Task: estimate the PBE0 result for AgBiF4 (space group I4_1md, tetragonal).
Answer: calculated maximum bandgap in the neighbourhood of the Fermi energy 5.500 eV and calculated ε(lowest unoccupied) − ε(highest occupied) 5.500 eV

Q: What does HSE06 give for Zn_Bi in SrBi2O6 (space group P-31m, trigonal) (1 in every 6 substituted) (remark: doubtful)?
A: The calculated maximum bandgap in the neighbourhood of the Fermi energy is 1.128 eV.
Measurements on undoped SrBi2O6 (PbSb2O6 type, P-31m) find a band gap of 1.93 eV.

Q: What does B1WC give for BaSe2S (space group P-421m)?
A: The calculated maximum bandgap in the neighbourhood of the Fermi energy is 2.029 eV and the calculated ε(lowest unoccupied) − ε(highest occupied) is 2.029 eV.

Task: estimate the PBEsol result for V_Sn (q = 0) in a sheet of Sn2PtS6 (27-atom supercell).
Answer: calculated maximum bandgap in the neighbourhood of the Fermi energy 0.802 eV and calculated ε(lowest unoccupied) − ε(highest occupied) 0.802 eV

Task: estimate the r²SCAN result for Si_In in ordered In0.5Al0.5As0.25Sb0.75 (space group C2, monoclinic) (1 in every 8 substituted).
Answer: calculated maximum bandgap in the neighbourhood of the Fermi energy 0.503 eV and calculated ε(lowest unoccupied) − ε(highest occupied) 0.000 eV

Q: What does PBEsol give for In_Ni in BaNi2As2O8 (space group R-3, rhombohedral) (1 in every 8 substituted)?
A: The calculated maximum bandgap in the neighbourhood of the Fermi energy is 0.920 eV and the calculated ε(lowest unoccupied) − ε(highest occupied) is 0.000 eV.

Task: estimate the HSE06 result for Ge_P (site 5 of 6) in InGa4BP6 (space group P3m1, trigonal) (1 in every 24 substituted) (remark: doubtful).
Answer: calculated maximum bandgap in the neighbourhood of the Fermi energy 0.678 eV

Q: What does HSE06 give for Sn substituting for As in K2CaMgAs2 (space group P-4m2) (1 in 8) (remark: doubtful)?
A: The calculated maximum bandgap in the neighbourhood of the Fermi energy is 0.733 eV.

Task: estimate the DD-r²SCANH result for Se_Te (q = 0) (site 1 of 2) in Cd6SSe3Te2 (space group Pm, monoclinic) (24-atom supercell).
Answer: calculated maximum bandgap in the neighbourhood of the Fermi energy 1.346 eV and calculated ε(lowest unoccupied) − ε(highest occupied) 1.346 eV

Q: What does HSE06 give for YCd2SbO6 (space group R3, rhombohedral)?
A: The calculated maximum bandgap in the neighbourhood of the Fermi energy is 3.496 eV and the calculated ε(lowest unoccupied) − ε(highest occupied) is 3.496 eV.

Task: estimate the r²SCAN result for Si substituting for Al (site 2 of 3) in Ga5Al3AsSb7 (space group Pmm2) (1 in 6).
Answer: calculated maximum bandgap in the neighbourhood of the Fermi energy 0.535 eV and calculated ε(lowest unoccupied) − ε(highest occupied) 0.000 eV

Task: estimate the r²SCAN result for Br substituting for O (site 1 of 3) in a sheet of AsO2 (1 in 16).
Answer: calculated maximum bandgap in the neighbourhood of the Fermi energy 2.209 eV and calculated ε(lowest unoccupied) − ε(highest occupied) 0.949 eV

Task: estimate the HSE06 result for BaAgInP2 (space group C2/m, monoclinic).
Answer: calculated maximum bandgap in the neighbourhood of the Fermi energy 0.647 eV and calculated ε(lowest unoccupied) − ε(highest occupied) 0.647 eV

Q: What does r²SCAN give for Ag_Mo (site 1 of 2) in beta-MgMoO4 (space group C2/m, monoclinic) (1 in every 4 substituted) (remark: doubtful)?
A: The calculated maximum bandgap in the neighbourhood of the Fermi energy is 1.014 eV.
When MgMoO4 (C2/m) is measured, the optical gap is 4.97 eV (the energy at which the edge's Urbach tails converge, from 100 to 500 K, by optical absorption, on a single crystal).

Task: estimate the r²SCAN+rVV10 result for Zn_Au (site 1 of 3) in ScAu3O6 (space group P-1, triclinic) (1 in every 9 substituted).
Answer: calculated maximum bandgap in the neighbourhood of the Fermi energy 1.421 eV and calculated ε(lowest unoccupied) − ε(highest occupied) 0.000 eV

Q: What does HSE06 give for Ti substituting for In in In2Ga2P3As (space group Amm2) (1 in 8) (remark: doubtful)?
A: The calculated maximum bandgap in the neighbourhood of the Fermi energy is 1.495 eV.

Task: estimate the r²SCAN result for Au_Bi in Bi4Si3O12 (space group I-43d, cubic) (1 in every 8 substituted) (remark: doubtful).
Answer: calculated maximum bandgap in the neighbourhood of the Fermi energy 2.391 eV
As measured, undoped Bi4Si3O12 (I-43d) has an optical gap of 4.35 eV (single crystal, transmission cut-off wavelength).

Q: What does HSE06 give for P_As (q = 0) (site 1 of 5) in InGa6P2As5 (space group Imm2, orthorhombic) (28-atom supercell)?
A: The calculated maximum bandgap in the neighbourhood of the Fermi energy is 1.437 eV and the calculated ε(lowest unoccupied) − ε(highest occupied) is 1.437 eV.

Task: estimate the HSE12 result for ZnGeO3 (space group Pnma).
Answer: calculated maximum bandgap in the neighbourhood of the Fermi energy 4.693 eV and calculated ε(lowest unoccupied) − ε(highest occupied) 4.693 eV

Task: estimate the LDA result for AgCd2AlS4 (space group I-42m, tetragonal).
Answer: calculated maximum bandgap in the neighbourhood of the Fermi energy 1.274 eV and calculated ε(lowest unoccupied) − ε(highest occupied) 1.274 eV

Task: estimate the HSEsol result for O_i (q = 0) in Mg2AgF5 (space group Cmcm, orthorhombic) (48-atom supercell) (remark: doubtful).
Answer: calculated maximum bandgap in the neighbourhood of the Fermi energy 2.215 eV

Q: What does r²SCAN give for Sn2GeSi11 (space group Cm, monoclinic)?
A: The calculated maximum bandgap in the neighbourhood of the Fermi energy is 0.202 eV and the calculated ε(lowest unoccupied) − ε(highest occupied) is 0.202 eV.

Q: What does HSE06 give for V_Ta (q = 0) in Bi3TaO7 (space group C222_1, orthorhombic) (44-atom supercell)?
A: The calculated maximum bandgap in the neighbourhood of the Fermi energy is 1.513 eV, the calculated ε(lowest unoccupied) − ε(highest occupied) is 0.000 eV, the cell spin magnetic moment is 1 μ_B and the largest single-site spin moment (m_max) is 0.181 μ_B.

Task: estimate the HSE06 result for S substituting for O (4-fold site) in CaGeO3 perovskite (space group Pnma) (1 in 24).
Answer: calculated maximum bandgap in the neighbourhood of the Fermi energy 3.014 eV and calculated ε(lowest unoccupied) − ε(highest occupied) 3.014 eV

Q: What does r²SCANh give for ordered In0.5Ga0.5N (space group Pm, monoclinic)?
A: The calculated maximum bandgap in the neighbourhood of the Fermi energy is 1.181 eV and the calculated ε(lowest unoccupied) − ε(highest occupied) is 1.181 eV.
In experiments on In0.5Ga0.5N (alloy, wurtzite, P63mc), the band gap is 1.75 eV (film, 295 K, optical absorption).

Task: estimate the PBEsol+D3(BJ) result for Bi2O3 (space group Pbcn, orthorhombic).
Answer: calculated maximum bandgap in the neighbourhood of the Fermi energy 1.951 eV and calculated ε(lowest unoccupied) − ε(highest occupied) 1.951 eV
In the lab, Bi2O3 (δ) shows a band gap of 2.75 eV (indirect).

Task: estimate the HSE06 result for V_K (q = 0) in ordered Rb1.5K0.5AgP (space group Pm, monoclinic) (32-atom supercell).
Answer: calculated maximum bandgap in the neighbourhood of the Fermi energy 1.608 eV, calculated ε(lowest unoccupied) − ε(highest occupied) 0.000 eV, cell spin magnetic moment 1 μ_B and largest single-site spin moment (m_max) 0.137 μ_B

Q: What does HSEsol give for Fe_Pt in Tl2PtCl6 (space group Fm-3m, cubic) (1 in every 4 substituted)?
A: The calculated maximum bandgap in the neighbourhood of the Fermi energy is 2.172 eV, the calculated ε(lowest unoccupied) − ε(highest occupied) is 0.000 eV, the cell spin magnetic moment is 4 μ_B and the largest single-site spin moment (m_max) is 3.804 μ_B.

Q: What does RS-DDH give for Ge_Sb in Sb2VO5 (space group P-1, triclinic) (1 in every 8 substituted) (remark: doubtful)?
A: The calculated maximum bandgap in the neighbourhood of the Fermi energy is 1.236 eV and the calculated ε(lowest unoccupied) − ε(highest occupied) is 1.236 eV.

Q: What does HSE06 give for F_O (site 7 of 8) in ordered Hf0.5Ti0.5GeO4 (space group Pm, monoclinic) (1 in every 32 substituted)?
A: The calculated maximum bandgap in the neighbourhood of the Fermi energy is 2.543 eV, the calculated ε(lowest unoccupied) − ε(highest occupied) is 1.204 eV, the cell spin magnetic moment is 1 μ_B and the largest single-site spin moment (m_max) is 0.354 μ_B.

Task: estimate the r²SCAN result for V_O (q = 0) in a sheet of SrO4Cl2 (28-atom supercell).
Answer: calculated maximum bandgap in the neighbourhood of the Fermi energy 3.144 eV and calculated ε(lowest unoccupied) − ε(highest occupied) 3.144 eV

Task: estimate the LDA result for a nanosheet of MoO2Cl2.
Answer: calculated maximum bandgap in the neighbourhood of the Fermi energy 2.264 eV and calculated ε(lowest unoccupied) − ε(highest occupied) 2.264 eV